Computed values

InScB2Sb4 in I-42m was studied in HSE06 (remark: doubtful), where its calculated lowest direct bandgap equals 0.279 eV.

Al2In3N5 in I-4m2, No. 119 was studied in TASK, where its calculated lowest direct bandgap equals 1.357 eV. Experimentally, Al0.40In0.60N (alloy, P63mc) has an optical gap of 2.3 eV (film, 298 K, apparent gap, high residual carrier concentration, optical transmittance).

Pb3Ge2Si in Imm2, No. 44 (fixed Sn3Ge2Si cell) was studied in r2SCAN, where its electronic DOS in a window of about ±0.2 eV centered on the Fermi energy equals 0.079 states/eV per atom.

Within PBEsol, NaCsTe in P-6m2, No. 187 is found to have a Θ_D (elastic) of 137.1 K.

Within r2SCAN, ScHfZnCd in P4mm (on the lattice of ScHfZnIn) is found to have a basal-plane ρ_e-ph at 300 K of 30.85 μΩ-cm, a 300 K lattice-scattering resistivity along c of 30.47 μΩ-cm, an electron-phonon coupling constant λ of 0.351 and a 300 K electron mean free path of 5.905 nm.

Within r2SCAN, Mg3Sr2O5 in Immm, No. 71 ([001] axis strained uniaxially by +1.6%) is found to have an a of 3.374 Å, a b of 4.085 Å, a cell length c of 18.87 Å, a crystal density of 4.190 g/cc, a mean nearest-neighbour (NN) spacing of 2.158 Å and a minimum first-shell distance around Sr of 2.646 Å.

Fe2YLaGe2Si4 in Amm2, No. 38 was studied in PBEsol, where its Θ_D (elastic) equals 439.4 K.

Within PBEsol, ScRhPd2 in P4/mmm (remark: without LO-TO splitting) is found to have an ω_max(Γ) of 233 cm⁻¹.

Within PET-OMat-S (machine-learned potential), Sc4BiSb3Se4 in I4mm (remark: without LO-TO splitting) is found to have an ω_max(Γ) of 230 cm⁻¹.

Cu2Rh4Zr5Hf in I4mm, No. 107 was studied in r2SCAN, where its cell volume per atom equals 17.4 A^3/atom.

Sn3Zn2LiTi6 in C2/m, No. 12 was studied in PET-OMat-S (machine-learned potential), where its cell volume per atom equals 17.4 A^3/atom.

Within PET-OMAD-S (machine-learned potential), HfP2 in P6/mmm is found to have a lowest zone-center optical phonon frequency (negative if imaginary) of 75.06 cm⁻¹.

Within HSEsol, In2Al2PAsSb2 in Fmm2, No. 42 (+2% uniaxial deformation along [100], cell otherwise fixed) is found to have a calculated lowest direct bandgap of 0.965 eV, an energy difference ΔE with respect to the unstrained lattice of 3.788 meV per atom and an axial stress under uniaxial loading (tensile positive) of 2.188 GPa.

epsilon1-Cu3Ge in Pmmn (+0.75% biaxial strain in the (001) plane) was studied in r2SCAN, where its a equals 4.209 Å, its b equals 5.281 Å, its cell length c equals 4.482 Å, its crystal density equals 8.776 g/cc, its mean nearest-neighbour (NN) spacing equals 2.567 Å and its minimum first-shell distance around Ge equals 2.557 Å. Experimentally, Cu3Ge (Pmmn) has a = 4.2 Å (on the paper's own axes).

Within PBEsol, Cs6B2AsP3 in P1, No. 1 (remark: without LO-TO splitting) is found to have an ω_max(Γ) of 1111 cm⁻¹.

Within HISS, LiSi2Sb3 in Imm2 is found to have a VRH shear modulus G of 23.68 GPa, an E_VRH of 60.55 GPa, a Voigt-Reuss-Hill Poisson ratio ν_VRH of 0.279, a longitudinal sound velocity v_l (polycrystalline) of 4.215 km/s, an isotropic aggregate V_S of 2.334 km/s and a Θ_D (elastic) of 257.2 K.

Zr8Fe3Ni in P422 was studied in LDA, where its electronic DOS in a window of about ±0.4 eV centered on the Fermi energy equals 1.122 states/eV per atom.

Mg2ZnHg3Se3Te3 in Cm was studied in HSE06, where its calculated lowest direct bandgap equals 0.841 eV.

CrGeF6 in P-1, No. 2 (fixed CuGeF6 cell) was studied in HISS, where its net magnetization equals 0.50 μB/atom.

Within non-SCC DFTB (tight binding), alpha-quartz SiO2 in P3221 (-1% biaxial strain in the (0001) plane) is found to have a cell volume per atom of 12.1 A^3/atom. In the lab, unstrained SiO2 (P3221) shows a volume of 12.56 Å³/atom (diffraction).

Within B3LYP, AlBP2 in P-4m2 (-0.5% biaxial strain in the (001) plane) is found to have a calculated bandgap energy of 2.01 eV.

Within HSE06, InGa5P6 in R3 is found to have a calculated lowest direct bandgap of 2.086 eV.

Within PET-MAD-S 1.6 (machine-learned potential), Rh2Zr3Cd in Fmmm (remark: doubtful: it relaxed to a cell whose proportions differ from the given one's by over 8%) is found to have a VRH shear modulus G of 21.71 GPa, an E_VRH of 61.34 GPa, a Voigt-Reuss-Hill Poisson ratio ν_VRH of 0.413, a longitudinal sound velocity v_l (polycrystalline) of 4.363 km/s, an isotropic aggregate V_S of 1.682 km/s and a Θ_D (elastic) of 204.7 K.

Within PET-OMat-S (machine-learned potential), MgBi2O6 in P42/mnm (+0.5% biaxial strain in the (001) plane) (remark: without LO-TO splitting) is found to have an ω_max(Γ) of 614 cm⁻¹.